First-principles data

[rVV10] C2H8MgN2O4S2 in P21/c, monoclinic, 4 GPa: cell volume per atom = 10.2 Å³/atom; vs observed: C2H8MgN2O4S2 (P21/c) at ambient pressure: volume 12.83 Å³/atom (diffraction)
[SOGGA] Ga5FeNb in P4/mmm, tetragonal: cell volume per atom = 14.9 Å³/atom
[rVV10] Ni5Zn in Cmmm, orthorhombic: formation energy from the elements = -0.08 eV atom⁻¹
[PET-OMat-S (machine-learned potential)] In8P3Sb5 in Cm, Cm order with 29% unlike pairs: relative energy vs. the Cm ordering with 54% heteroatomic pairs = 9.036 meV/atom
[GGA-PBEsol] Ti2TlN in R3m: theoretical electronic band gap = 0.00 eV
[GGA-PBEsol] Rb3K2LiSb2 in R-3m: formation energy from the elements = -0.43 eV atom⁻¹
[GGA-PBEsol] MnPbIn2Cl6 in R-3, rhombohedral: electron effective mass = 0.91 m_0
[SevenNet-l3i5 (machine-learned potential)] ZrCu in Cm, monoclinic, -4.5% axial strain in the [001] direction: energy difference ΔE with respect to the unstrained lattice = 4.619 meV/atom, uniaxial stress σ (positive in tension) = -1.817 GPa
[HSE06] HfNbSTe3 in P3m1, trigonal (remark: doubtful: it includes the strain energy of another functional's geometry): formation energy from the elements = -0.81 eV atom⁻¹
[optB88-vdW] Bi2Se3 in P21/m, monoclinic: cell volume per atom = 31.2 Å³/atom; vs observed: Bi2Se3 (R-3m): volume 28.38 Å³/atom (diffraction)
[SevenNet-0 (machine-learned potential)] Zn2NiIr2Zr3Mg in Amm2, orthorhombic (remark: doubtful: it relaxed to a cell whose proportions differ from the given one's by over 8%): cell volume per atom = 17.4 Å³/atom
[r²SCAN] AgSr2O2Cl in R-3m, rhombohedral (remark: doubtful): hole conductivity effective mass (directional harmonic mean) = 5.773 m_0
[GGA-PBEsol] Sn2NiAg4Au in Amm2, orthorhombic: density = 11.12 g/cc, mean nearest-neighbour (NN) spacing = 2.792 Å, length of lattice vector a = 4.638 Å, lattice constant b = 5.704 Å, lattice parameter c = 10.44 Å, average distance from the Ag site to its 12 nearest neighbors = 2.906 Å
[GGA-PBEsol] AuMn5 in P-62m, hexagonal: Debye characteristic temperature from elastic data = 484.0 K
[GGA-PBEsol] IrCsF6 in R-3m, rhombohedral, +0.75% axial strain in the [0001] direction: spin polarisation in the vicinity of the Fermi level = -100 %, highest spin magnetic moment among all atomic sites = 1.234 μ_B, energy difference ΔE with respect to the unstrained lattice = -0.097 meV/atom, uniaxial stress σ (positive in tension) = 0.199 GPa
[r²SCAN] YSc2Ga2N5 in I4/mmm: hole conductivity effective mass (directional harmonic mean) = 0.331 m_0
[r²SCAN] Au2Ca2AsSb in P3m1, trigonal: length of lattice vector a = 4.536 Å, lattice parameter c = 8.074 Å, density = 7.743 g/cc, mean nearest-neighbour (NN) spacing = 2.823 Å, smallest first-neighbour distance of antimony = 2.641 Å, longest center-to-vertex distance in the Sb coordination polyhedron = 2.641 Å
[TPSS] Ru2MoTi in P4/mmm, tetragonal, biaxially strained by +1.6% in the (100) plane, cell otherwise fixed: average Fermi velocity = 4.214 10⁵ m/s
[GGA-PBE] Tl2Fe2As in Fmm2, orthorhombic: highest spin magnetic moment among all atomic sites = 2.650 μ_B
[HSE06] B20 MnGe, biaxially strained by +2% in the (111) plane, cell otherwise fixed: theoretical electronic band gap = 0.00 eV; vs observed: unstrained MnGe (P213): band gap 0 eV (a metal, no gap)
[MGGAC] CrK3O4 in I-42m, tetragonal: highest spin magnetic moment among all atomic sites = 0.941 μ_B
[rigid-ion Morse (force field)] Sc2CaSiO6 in Cc, monoclinic: cell volume per atom = 12.6 Å³/atom
[PBEsol+U] TiFeO3 in Pm-3m: net magnetization = 0.83 μB/atom
[SCAN+rVV10] MgCu2SiSSe3 in Cm, +1.6% biaxial strain in the (001) plane: hole conductivity effective mass (directional harmonic mean) = 0.514 m_0
[PET-MAD-S 1.6+D3(BJ) (machine-learned potential)] Mg2Hg4SSe5 in P3m1 (remark: without LO-TO splitting): highest Γ-point phonon frequency = 356 1/cm
[LDA] SnSi8C in R3m, rhombohedral, -2.4% axial strain in the [11-20] direction: theoretical electronic band gap = 0.00 eV
[GGA-PBEsol] BeMg2SSe2 in Imm2: cell volume per atom = 21.6 Å³/atom
[r²SCAN] TiFr2H6 in P-3m1, trigonal: cell volume per atom = 19.9 Å³/atom
[GGA-PBEsol] SnIn2SrO6 in R-3, rhombohedral, +0.5% (0001) biaxial strain: electron effective mass = 0.32 m_0
[WC] ordered Si0.5Sn0.5 in I-4m2, tetragonal: DOS within ~0.2 eV of EF = 0.414 states/eV per atom, average Fermi velocity = 12.20 10⁵ m/s
[PBEsol+SOC] Pd3Au in Cmmm, orthorhombic, 6 GPa: theoretical electronic band gap = 0.00 eV
[GGA-PBEsol] TiB4 in Immm, orthorhombic: formation energy from the elements = -0.27 eV atom⁻¹